r2SCAN predicts that Al3AuLa [I4mm] has a heat of formation of -0.7 eV per atom. r2SCAN+rVV10 predicts that Ge7TaTe16 [I-4] has a heat of formation of 0.0 eV per atom. r2SCAN gives Ir2Sc [P6_3/mmc] (no spin) a heat of formation of -0.8 eV per atom. As measured, Ir2Sc (Fd-3m) has a formation enthalpy of -0.6872 eV/atom (powder, direct synthesis calorimetry). r2SCANh predicts that Cr7Ba8SbF40 [P1] has a heat of formation of -3.6 eV per atom. optB86b-vdW predicts that chalcopyrite CdGeP2 has a heat of formation of -0.1 eV per atom. As measured, CdGeP2 (I-42d) has a formation enthalpy of -97.2 kJ/mol. r2SCAN predicts that Ir2Hf3Y [Fd-3m] has a heat of formation of -0.6 eV per atom. r2SCAN gives TiMgN2 [Cm] a heat of formation of -1.6 eV per atom. HSE06 gives SnAg2SrS4 [I222] a heat of formation of -0.8 eV per atom.